Simulation summary

## CsK2I3 (P-3m1)
LDA results
calculated electronic band gap: 3.50 eV

## orthorhombic GeO2 (Ima2), -2% uniaxial strain along [100]
HSE06 results
calculated electronic band gap: 5.67 eV
lab value: unstrained GeO2 (rutile, P42/mnm): band gap 4.68 eV (10 K, optical absorption)

## orthorhombic CaAg3Ga2 (Cmmm), +2% biaxial strain in the (001) plane
rev-vdW-DF2 results
calculated electronic band gap: 0.00 eV

## cubic Pb2AlTaO6 (Fm-3m)
SevenNet-0+D3(BJ) (machine-learned potential) results
V/N: 12.2 Å3/atom

## HgMg3STe3 (Amm2)
HSE06 results
calculated electronic band gap: 1.39 eV

## rhombohedral ZnGeN2 (R-3m), +2% biaxial strain in the (10-10) plane, other dimensions held
r²SCAN results
strain energy per atom: 12.07 meV/atom
average in-plane stress (tensile positive): 9.825 GPa

## trigonal Cd2OSe (P3m1), at 1 GPa
HSE06 results
remark: without LO-TO splitting
highest optical phonon frequency at Γ: 421 cm⁻¹

## L12 Pt3Sn (Pm-3m), -1% biaxial strain in the (001) plane
r2SCAN+SOC results
V/N: 16.2 Å3/atom
lab value: unstrained Pt3Sn (Pm-3m): volume 16.00 Å³/atom (diffraction)

## orthorhombic InAlBAs3 (Pmn21)
HSE06 results
conduction-band effective mass: 0.35 m_0

## Ca4N2HCl (R-3m)
PBE0 results
calculated minimum vertical band gap: 4.000 eV
GH: 40.46 GPa
Young's modulus (Voigt–Reuss–Hill average): 98.51 GPa
elastic stiffness coefficient c11: 139.2 GPa
elastic stiffness coefficient c12: 36.68 GPa
elastic stiffness coefficient c13: 23.08 GPa

## orthorhombic Mo5Al (Cmmm)
HISS results
calculated electronic band gap: 0.00 eV

## orthorhombic Ru2CuNi (Pmm2), on the lattice of Ru2PtNi
rSCAN results
near-Fermi-level density of states (DOS, window half-width ≈ 0.2 eV): 0.990 states/eV per atom
average band velocity magnitude at EF: 3.311 10⁵ m/s